- LaLuN2 (space group P4/mmm): AM05 calculated band gap 0.00 eV
- BiNbO4 (space group Pnna): revTPSS calculated band gap 3.17 eV; vs measured: optical gap 3.08 eV (at an unstated temperature, by diffuse reflectance, on a polycrystal)
- wurtzite AlN, ε_biax = -0.75% in the (0001) plane: PBEsol (remark: without LO-TO splitting) highest zone-center phonon 719 cm⁻¹; vs measured: AlN (F-43m): highest zone-centre phonon 646 cm⁻¹ (film, infrared spectroscopic ellipsometry)
- FeCo3 (space group Pmm2), -0.5% biaxial strain in the (001) plane: EAM (force field) volume 11.1 Å³ per atom
- TaW2Mo3 (space group Pm): PBEsol lattice constant a 2.743 Å, lattice constant b 4.463 Å, lattice constant c 7.746 Å, density 14.65 g/cm³, mean distance to the nearest neighbour 2.707 Å, β of the conventional cell 90.14 °
- LaSb3O8 (space group Cm), same cell size and shape as LaBi3O8: TPSS hole mass (harmonic mean over directions) 1.390 m_e
- Al2PAs (space group R3m): LDA bulk modulus 83 GPa
- Ta3TiC4 (space group Pmmm), uniaxial strain ∥ [010]: +3%, transverse dimensions constant: PET-MAD-S 1.6 (machine-learned potential) energy relative to the unstrained cell 16.17 meV/atom, uniaxial stress, positive in tension 15.23 GPa
- Sn5C4Ge (space group R3m): rev-vdW-DF2 density 6.451 g/cm³, mean distance to the nearest neighbour 2.245 Å, lattice constant a 3.670 Å, lattice constant c 47.29 Å, mean distance from the Sn site to its first shell of neighbours 2.225 Å
- Ta3TiP4 (space group Pm-3m): PET-OMat-S (machine-learned potential) bulk modulus 172 GPa
- ZrAs (space group Fm-3m), ε_biax = +1% in the (001) plane: PBEsol density of states within about 0.2 eV of the Fermi level 0.507 states/eV per atom, mean Fermi velocity 7.226 10⁵ m/s, mean in-plane stress, positive in tension 3.180 GPa
- ScInAl4N6 (space group Cm): PET-OMat-S (machine-learned potential) formation energy -1.24 eV per atom
- HfZrGe2O8 (space group Cm): RPBE (remark: doubtful: it includes the strain energy of another functional's geometry) formation energy -2.31 eV per atom
- Al4As3Sb (space group Cm), ε_biax = +1% in the (010) plane: SevenNet-l3i5+D3(BJ) (machine-learned potential) energy relative to the unstrained cell 1.787 meV/atom, mean in-plane stress, positive in tension 1.164 GPa
- In5GaAs6 (space group P-4m2), at 0.5 GPa: PBEsol lowest optical phonon at the zone centre (negative if imaginary) 40.30 cm⁻¹
- Sb2SeTe2, sheet: PBEsol (remark: doubtful) ionization energy 5.46 eV
- PdPb2Zn (space group Pmm2): PBE (remark: doubtful) mean Fermi velocity 8.280 10⁵ m/s
- ScIn2GaO6 (space group R3), uniaxial strain ε = -2% along [1-100]: SevenNet-l3i5+D3(BJ) (machine-learned potential) volume 11.8 Å³ per atom
- Zr4GeAs7 (space group Pm): LDA (remark: doubtful: it includes the strain energy of another functional's geometry) formation energy -0.91 eV per atom
- W3MoO12 (space group P4/mmm), uniaxial strain ε = -3% along [001]: SevenNet-l3i5 (machine-learned potential) volume 14.0 Å³ per atom
- m-ZrO2, (001)-plane biaxial strain: +3%, cell clamped out of plane: PBEsol mean distance to the nearest neighbour 2.114 Å, shortest distance from Zr to its first shell of neighbours 2.085 Å, longest distance from Zr to its first shell of neighbours 2.367 Å
- LaLuCO (space group R3m): r2SCAN (remark: doubtful: it includes the strain energy of another functional's geometry) formation energy -1.80 eV per atom
- ZrTiIr4 (space group F-43m), P = 5 GPa: PBEsol lattice constant a 7.236 Å, density 15.92 g/cm³, mean distance to the nearest neighbour 2.702 Å, shortest distance from Ir to its first shell of neighbours 2.553 Å, longest distance from Ir to its first shell of neighbours 2.564 Å, change in volume -1.742 %
- AuAlSTe (space group R3m): AM05 calculated band gap 0.00 eV
- fcc Be: PBEsol density 1.917 g/cm³, mean distance to the nearest neighbour 2.227 Å, lattice constant a 3.149 Å, shortest distance from Be to another atom 2.227 Å; vs measured: Be (α, hexagonal, P63/mmc): density 1.848 g/cm³ (293 K)
- MoReS3Se (space group P3m1), uniaxial strain ε = +3% along [1-100]: PBE+D3(BJ) density of states within about 0.2 eV of the Fermi level 0.493 states/eV per atom, energy relative to the unstrained cell 7.718 meV/atom, uniaxial stress, positive in tension 4.465 GPa
- MgAg (space group R-3m), ε_biax = -4.5% in the (0001) plane: LDA (remark: doubtful) mean Fermi velocity 10.67 10⁵ m/s
- Hg5STe4 (space group I4/mmm): PET-OMat-S (machine-learned potential) lowest optical phonon at the zone centre (negative if imaginary) -55.16 cm⁻¹
- SrPbZr2O6 (space group Pmm2), uniaxial strain ε = -1.2% along [010]: MACE-MPA-0+D3(BJ) (machine-learned potential) energy relative to the unstrained cell 1.299 meV/atom, uniaxial stress, positive in tension -2.319 GPa
- CdZnSe2 (space group R3m): PBEsol+D3 shear modulus (Hill average) 16.61 GPa, Young's modulus (Hill average) 45.83 GPa, elastic constant C11 89.06 GPa, elastic constant C12 49.87 GPa, elastic constant C13 47.61 GPa
- ZrCl4 (space group P2/c): PBE (remark: doubtful) hole mass (harmonic mean over directions) 1.797 m_e
- MgGePBi (space group R3m), uniaxial strain ε = -0.8% along [1-100]: PBE volume 26.2 Å³ per atom